* Al2GaP3 (P3m1), +1% strain applied along the [0001] axis: GW (G₀W₀@PBE) computed band gap 2.14 eV
* Nb2PbO6 (C2/m): ωB97X computed band gap 8.70 eV
* Y2HfIn2 (Immm): TM computed band gap 0.00 eV
* scheelite-type WPbO4, initial space group I41/a: HSE computed band gap 4.43 eV; vs experiment: band gap 4.7 eV (thermoluminescence and photocurrent)